crystal & space group & case & experiment & method & remark & result \\
\hline
Mg1 S5 Zn4 & I4̄m2 & - & - & PBEsol & - & volume 19.8 Å³/atom \\
Ge1 Sc3 Se2 & Immm & - & - & LDA & - & volume 19.3 Å³/atom \\
post-perovskite magnesium metagermanate & Cmcm & +2% biaxial (010) strain at constant perpendicular cell length & - & rMS-RPBEl & - & energy relative to the unstrained cell 7.474 meV/atom; mean in-plane stress, positive in tension 7.533 GPa \\
Sr2PdIn3 & Cm & - & - & HISS & - & calculated band gap 0.00 eV \\
In₂Si₂O₇ (indium disilicate) & C2/m & -1% [001] uniaxial strain & unstrained In2Si2O7 (C2/m): volume 11.89 Å³/atom (300 K, diffraction) & SOGGA & - & volume 12.0 Å³/atom \\
In3 S6 Sc2 Y1 & C2/m & - & - & PBEsol & - & lowest optical phonon at the zone centre (negative if imaginary) 17.62 cm⁻¹ \\
Ba2 Br2 C1 N2 & C2/m & - & - & r2SCAN & - & volume 26.8 Å³/atom \\
In₂Ge₂O₇ (indium germanate) & Fd3̄m & - & In2Ge2O7 (C2/m): band gap 4.43 eV & WC & - & calculated band gap 1.38 eV \\
Cl1 Sb1 Se1 & C2/m & - & - & HSE03 & - & calculated band gap 1.27 eV \\
Sn2PtS3Se3 & P3m1 & +2.4% uniaxial strain along [0001], other dimensions held & - & HSE06+D3(BJ) & - & calculated smallest direct gap 1.967 eV; energy relative to the unstrained cell 1.200 meV/atom; uniaxial stress, positive in tension 0.791 GPa \\
Ta₂O₅ (tantalum pentoxide) & Cmmm & - & Ta2O5 (phase not stated): formation enthalpy -2099.6 kJ/mol & r2SCAN+D3(BJ)-ATM & - & energy of formation -3.08 eV/atom \\
MnP-type vanadium monosulfide & - & +2.25% shear deformation between [001] and [100] & - & HISS & - & calculated band gap 0.00 eV \\
Bi1 Br2 H1 & P6₃/mmc & lattice parameters set to YHBr₂ values & - & rVV10 & - & lowest optical phonon at the zone centre (negative if imaginary) -45.19 cm⁻¹ \\
Ca1 O3 Pd1 & R3̄ & - & - & r2SCAN & doubtful & hole mass (harmonic mean over directions) 3.763 m_e \\
Cs1 Rb1 S2 & Pmc2₁ & - & - & PBEsol & without LO-TO splitting & top optical phonon 457 cm-1 \\
Hf1 N4 Ti2 W1 & Pmm2 & - & - & PBEsol & - & volume 9.9 Å³/atom \\
O6 Sr1 Te1 Zn2 & R3̄ & - & - & PBEsol+D3(BJ) & - & calculated smallest direct gap 2.445 eV \\
Pb3Ga3Ge2SbO14 & P321 & - & - & PBEsol & - & bulk modulus 104 GPa \\
BeCdGe2P4 & I-4 & - & - & TM & - & energy of formation -0.11 eV/atom \\
Au3 P1 S4 & I4̄2m & - & - & r2SCAN+D4 & - & density of states within about 0.2 eV of the Fermi level 0.035 states/eV per atom \\
Nb1 Ni1 Si3 Zr1 & Amm2 & - & - & r2SCAN & - & density 5.818 g/cm³; mean distance to the nearest neighbour 2.527 Å; lattice constant a 3.647 Å; lattice constant b 3.730 Å; lattice constant c 13.72 Å; mean distance from the Nb site to its 10 nearest neighbours 2.655 Å \\
Cu4 Pd1 Zr1 & F4̄3m & - & - & r2SCAN+rVV10 & - & density of states within about 0.2 eV of the Fermi level 0.398 states/eV per atom \\
Al1 C2 Hf4 Zn1 & P6̄m2 & - & - & r2SCAN & - & density 10.49 g/cm³; mean distance to the nearest neighbour 2.443 Å; lattice constant a 3.261 Å; lattice constant c 14.27 Å; mean distance from the C site to its 6 nearest neighbours 2.264 Å \\
C5 Si4 Ti1 & I4̄ & - & - & r2SCAN & - & mean electron mass 0.92 m_e \\